ordered Cd0.5Hg0.5Se in No. 115 / r2SCAN+D3(BJ) / volume 28.8 Å³/atom
NbRh3 in No. 221 / DFT-PBE / volume 14.7 Å³/atom; vs observed: volume = 14.34 Å³/atom (diffraction)
MgHgSe2 in Pm, +0.5% biaxial strain in the (001) plane / DFT-PBEsol / volume 27.6 Å³/atom
CsCl-type CoFe / DFT-PBEsol / volume 11.1 Å³/atom; vs observed: volume = 11.66 Å³/atom (diffraction)